First-principles data

Crystal & Symmetry & Case & Method & Remark & Result & lab value \\
\hline
dolomite-type Mg$_{0.5}$Cd$_{0.5}$CO$_{3}$ & R$\bar{3}$ & - & WC & - & volume 10 Å³/atom & volume = 10.30 Å³/atom (diffraction) \\
trigonal AgTlSe$_{2}$ & P3m1 & - & GGA-PBE & - & volume 31 Å³/atom & AgTlSe2 (P-31m): volume = 28.01 Å³/atom (diffraction) \\
tetragonal B$_{2}$PN & P$\bar{4}$m2 & at p = 2 GPa & r2SCAN meta-GGA & - & computed band gap 0.7 eV & - \\
monoclinic ordered PbSn$_{2}$S$_{0.5}$Se$_{2.5}$ & Cm & uniaxial strain ∥ [001]: -1.5% & r2SCAN meta-GGA & doubtful: the cell's symmetry or starting geometry may have kept it from a lower structure & mean transverse strain 0.291 % & - \\
trigonal MoSi$_{3}$C$_{4}$ & P3m1 & - & GGA-PBEsol & - & energy of formation 0.0 eV/atom & - \\
K2ZrMoS6 & P4/mmm & at 6 GPa & SCAN & - & volume 22 Å³/atom & - \\
tetragonal ScNbSi$_{4}$ & I4/mmm & - & GGA-PBE & - & energy of formation -0.2 eV/atom & - \\
rhombohedral RbAuC$_{2}$N$_{2}$ & R$\bar{3}$ & -1.6% (0001) biaxial strain & HSE06@PBE & - & computed band gap 4.1 eV & - \\
tetragonal ordered PbHf$_{0.5}$Ti$_{0.5}$O$_{3}$ & P4/mmm & - & GGA-PBE & - & energy of formation -2.4 eV/atom & - \\
monoclinic WNiSi$_{4}$ & C2/m & - & PET-OMat-S (machine-learned potential) & - & lowest optical phonon at the zone centre (negative if imaginary) 87.53 cm⁻¹ & - \\
trigonal ordered In$_{0.25}$Ga$_{0.75}$Te$_{0.5}$Se$_{0.5}$ & P3m1 & at p = 1 GPa & PBE+D3(BJ) & doubtful: the gap is so narrow that the bands may be crossed or inverted & computed band gap 0.0 eV & - \\
rhombohedral ordered GaAs$_{0.5}$Sb$_{0.5}$ & R3m & uniaxial strain ∥ [0001]: +3% & CHGNet 0.3.0 (machine-learned potential) & - & volume 27 Å³/atom & - \\
MnFe2Pt & Pmm2 & - & GGA-PBE & - & lattice constant a 3.100 Å; lattice constant b 4.158 Å; lattice constant c 8.336 Å; density 11.18 g/cm³; mean distance to the nearest neighbour 2.565 Å; shortest distance from Fe to its first shell of neighbours 2.516 Å & - \\
ordered Hf$_{0.5}$Ti$_{0.5}$SeTe & - & ultrathin sheet, uniaxial strain of -1.2% in the sheet plane, transverse to the shortest primitive vector & GGA-PBEsol & - & work function 5.0 eV & - \\
WAsI & P-6m2 & on the lattice of WPI & r2SCAN+rVV10 & - & density of states within about 0.2 eV of the Fermi level 0.730 states/eV per atom & - \\
monoclinic cuprous chromite & C2/m & +0.5% (001) biaxial strain & PET-OMat-S (machine-learned potential) & doubtful & volume 12 Å³/atom & unstrained CuCrO2 (R-3m): volume = 10.91 Å³/atom (diffraction) \\
CrTiN2 & P4/mmm & +3.6% uniaxial strain along [001] & GGA-PBEsol & - & density of states within about 0.2 eV of the Fermi level 0.419 states/eV per atom; mean Fermi velocity 4.856 10⁵ m/s; spin polarisation near the Fermi level 5.93 %; largest spin moment on one atom 2.357 μB; energy relative to the unstrained cell 18.60 meV/atom; uniaxial stress, positive in tension 17.47 GPa & - \\
rhombohedral PbGeAs$_{2}$ & R3m & - & PET-OMAD-S+D3(BJ) (machine-learned potential) & - & volume 28 Å³/atom & - \\
rhombohedral LiIn$_{3}$O$_{2}$ & R$\bar{3}$m & - & SevenNet-l3i5 (machine-learned potential) & doubtful: it relaxed to a cell whose proportions differ from the given one's by over 8% & lowest optical phonon at the zone centre (negative if imaginary) -146.2 cm⁻¹ & - \\
Fe & I4/mmm & - & GGA-PBEsol & - & density of states within about 0.4 eV of the Fermi level 1.328 states/eV per atom; largest spin moment on one atom 1.258 μB & Fe (γ (fcc)): ordered moment = 0.7 μB (for Fe, precipitates in fcc copper, 1.5-4.6 K, neutron diffraction) \\
TiSSe & - & sheet & PBE+SOC & - & density of states within about 0.2 eV of the Fermi level 0.210 states/eV per atom & - \\
Co4GeSi3 & R3 & +1% uniaxial strain along [11-20] & r2SCAN meta-GGA & - & energy relative to the unstrained cell 1.001 meV/atom; uniaxial stress, positive in tension 2.960 GPa & - \\
trigonal MnFe$_{2}$CuGe$_{2}$ & P3m1 & - & GGA-PBEsol & - & energy of formation -0.1 eV/atom & - \\
monoclinic LiPO$_{2}$H$_{2}$ & C2/m & - & MACE-MPA-0+D3(BJ) (machine-learned potential) & doubtful: it relaxed to a cell whose proportions differ from the given one's by over 8% & volume 13 Å³/atom & volume = 12.86 Å³/atom (293 K, diffraction) \\
orthorhombic ordered Hf$_{0.5}$Zr$_{0.5}$N & Pmmn & biaxially strained by +2% in the (001) plane, cell otherwise fixed & SevenNet-0 (machine-learned potential) & - & energy relative to the unstrained cell 17.33 meV/atom; mean in-plane stress, positive in tension 11.11 GPa & - \\
Sc3AlO6 & R3 & - & GGA-PBE & doubtful & hole mass (harmonic mean over directions) 1.353 m_e & - \\
tetragonal TiTaRu$_{2}$ & P4/mmm & - & GGA-PBE & - & volume 15 Å³/atom & - \\
kesterite CZTSe & - & - & RPBE+D3 & - & energy of formation -0.4 eV/atom & formation enthalpy = -391.91 kJ/mol (298 K, calorimetry from elements) \\
tetragonal ZnPbS$_{2}$ & P4mm & at p = 3 GPa & rev-vdW-DF2 & doubtful & density of states within about 0.2 eV of the Fermi level 0.139 states/eV per atom & - \\
monoclinic ordered PdNiSi$_{0.5}$Ge$_{1.5}$ & Pm & -1% (001) biaxial strain & GGA-PBEsol & - & density of states within about 0.2 eV of the Fermi level 0.298 states/eV per atom; energy relative to the unstrained cell 2.045 meV/atom; mean in-plane stress, positive in tension -2.220 GPa & - \\
orthorhombic FeCo$_{7}$ & Cmm2 & - & MACE-MPA-0 (machine-learned potential) & without LO-TO splitting & top optical phonon 233 cm-1 & - \\
ScInO3 & R32 & at 4 GPa & MACE-MPA-0 (machine-learned potential) & - & volume 12 Å³/atom & - \\